Simulation summary

C<sub>6</sub>H<sub>11</sub>I<sub>3</sub>N<sub>2</sub> in P-1, No. 2 by HSE => computed band gap 2.3 eV
CaMg<sub>2</sub>Ag<sub>4</sub>Al intermetallic in R-3m, No. 166 by r²SCAN => computed band gap 0.0 eV
CuGe<sub>2</sub>Nd<sub>2</sub>O<sub>8</sub> in Cm, No. 8 by HSE (remark: 4f levels left out) => computed band gap 4.0 eV
lithium lead cadmium bromide Li<sub>2</sub>PbCdBr<sub>6</sub> in R3, No. 146 by HSE => computed band gap 4.0 eV
Rb4U3PuS12 in Im-3m by r²SCAN+rVV10 => computed band gap 0.5 eV
Ba2SrBiO6 in P21/c by HSE => computed band gap 0.2 eV
BeO<sub>5</sub>Se<sub>2</sub> in P-1, No. 2 by r²SCAN+rVV10 => computed band gap 3.7 eV
K3NdTm2S6 in C2/m by r²SCAN+rVV10 (remark: 4f levels left out) => computed band gap 2.6 eV
BrH<sub>2</sub>I<sub>3</sub>Nd<sub>2</sub> in P3m1, No. 156 by HSE (remark: 4f levels left out) => computed band gap 3.8 eV
HfZrCTe in R3m by r²SCAN => computed band gap 0.0 eV
lithium vanadium oxide Li<sub>3</sub>V<sub>5</sub>O<sub>8</sub> in C2/m, No. 12 by r²SCAN+U => computed band gap 0.2 eV
monoclinic gallium telluride by GW (G0W0@r²SCAN) => computed band gap 1.9 eV; vs experiment: band gap = 1.67 eV (optical absorption and photoluminescence)